Calculated properties

## monoclinic C₂Cl₃N (No. 14), under an applied pressure of 1.5 GPa
B3LYP+SOC results
computed smallest direct gap: 6.122 eV

## orthorhombic Al₃Ga₄N₃As₄ (No. 44), +3% (010) biaxial strain
r2SCAN0 results
computed smallest direct gap: 1.027 eV

## BaTeBr (Immm)
HSE06 results
computed smallest direct gap: 1.698 eV

## monoclinic RuO₄ (ruthenium oxide) (No. 15), under an applied pressure of 1.5 GPa
SCAN results
computed smallest direct gap: 2.544 eV

## monoclinic C₂H₄O₂SSe (No. 7), uniaxially strained by -1% along [010]
HSE06+D3 results
computed smallest direct gap: 4.656 eV
m_h* (harmonic average over directions): 1.655 m_e

## RbK2Cu3P2 (R-3m)
mBJ results
computed smallest direct gap: 1.770 eV

## LiBa2AgP2 (P-6m2)
HSE06 results
computed smallest direct gap: 1.378 eV

## tetragonal Al₂Te₃ (aluminum telluride) (No. 109)
LDA results
computed smallest direct gap: 1.871 eV
lab value: Al2Te3 (hexagonal, P63mc): band gap = 2.2 eV

## trigonal HfCaN₂O₈ (No. 147), cell parameters taken from SrHfN₂O₈
DD-r2SCANH results
computed smallest direct gap: 7.234 eV

## monoclinic ordered FeTe₀.₅Se₀.₅S (No. 6)
HSE06 results
remark: doubtful
computed smallest direct gap: 0.528 eV

## orthorhombic GaSCl (No. 38), under biaxial strain of +1.5% in the (001) plane, other dimensions fixed
HSE12 results
computed smallest direct gap: 4.685 eV

## monoclinic C₁₀H₈I₂N₂Pt (No. 15), under an applied pressure of 1.5 GPa
rVV10 results
remark: doubtful: the cell may not be fully relaxed
computed smallest direct gap: 1.365 eV

## tetragonal WSe₃ (tungsten selenide) (No. 127)
PBEsol results
computed smallest direct gap: 0.619 eV

## hemusite (MoSnCu₆S₈), under an applied pressure of 8 GPa
LC-ωPBE results
computed smallest direct gap: 6.646 eV

## rhombohedral Na₅H₄F (No. 166), +1% (0001) biaxial strain
LDA results
computed smallest direct gap: 3.940 eV

## cubic Ne (No. 229), +1% (001) biaxial strain
GLLB-SC results
computed smallest direct gap: 21.64 eV
lab value: unstrained Ne (Fm-3m): band gap = 21.69 eV (experimental value quoted from Haensel et al.)